Calculated properties

crystal, symmetry, system, method, remark, result, measured
Fe2CoNi3, #65, -, r2SCAN, -, ρ 8.74 g/cm^3; decomposition energy (negative if stable) 54 meV atom⁻¹; energy of cohesion 4.76 eV atom⁻¹; density of states at the Fermi level 0.49 per eV per atom, -
Ca2LaAgCu2O6, #123, -, r2SCAN, -, heat of formation -2.0 eV atom⁻¹, -
Nb2SiTe4, P21/c, "temperature: 600, bands: hse06, carriers: holes, doping: 19", "strained cells' levels (r2SCAN, without spin-orbit coupling)", -, valence-band deformation potential 1.8 eV, -
NiPtO3, #161, -, HSE06, -, calculated minimum direct energy gap 2.64 eV, -
NiPtS2, #84, -, r2SCAN, -, ρ 8.27 g/cm^3; decomposition energy (negative if stable) 88 meV atom⁻¹; density of states at the Fermi level 0.09 per eV per atom, -
Li2TaNbO4, Pmma, -, r2SCAN+rVV10, -, K_0 167 GPa, -
ScWO4, #12, -, r2SCAN, -, shear modulus μ 96 GPa; modulus of elasticity 250 GPa, -
BeI2, Fdd2, -, r2SCAN, -, ρ 3.85 g/cm^3; decomposition energy (negative if stable) 7 meV atom⁻¹; energy of cohesion 2.76 eV atom⁻¹, "BeI2 (orthorhombic, Ibam): density = 4.325 g/cm³ (298 K); BeI2 (phase not stated): cohesive energy = 179.9 kcal/mol"
ilmenite-type CdTiO3, -, -, r2SCANh, -, total (electronic + ionic) dielectric constant 20, "static permittivity = 20 (powder, along c, infrared reflectance)"
SiC2, R-3m, "temperature: 900, bands: hse06, carriers: holes, doping: 19", strained cells' stresses (r2SCAN), -, longitudinal modulus M passed to AMSET 104 GPa, -
Ca2AlSiAs, #194, -, HSE06, -, calculated energy band gap 0.3 eV, -
Cd3BeSe4, P-43m, -, HSE06, -, calculated energy band gap 2.1 eV, -
SrWO4, #14, -, r2SCAN, -, K_0 55 GPa, SrWO4 (I41/a): bulk modulus = 64 GPa
Cu5Si3 (30-31), #193, -, r2SCAN, perhaps lowered by a distortion, surface energy γ 0.4 J/m^2, -
GdFeO3, P63cm, -, r2SCAN+U, -, heat of formation -2.8 eV atom⁻¹, "GdFeO3 (Pnma): formation enthalpy = -1360 kJ/mol, or -2.82 eV/atom (298.15 K, solid-state electrochemical cells and DSC)"
NaLiPbSnBi6, #11, -, r2SCAN+rVV10, -, ρ 8.66 g/cm^3; decomposition energy (negative if stable) 58 meV atom⁻¹; energy of cohesion 2.56 eV atom⁻¹; density of states at the Fermi level 0.25 per eV per atom, -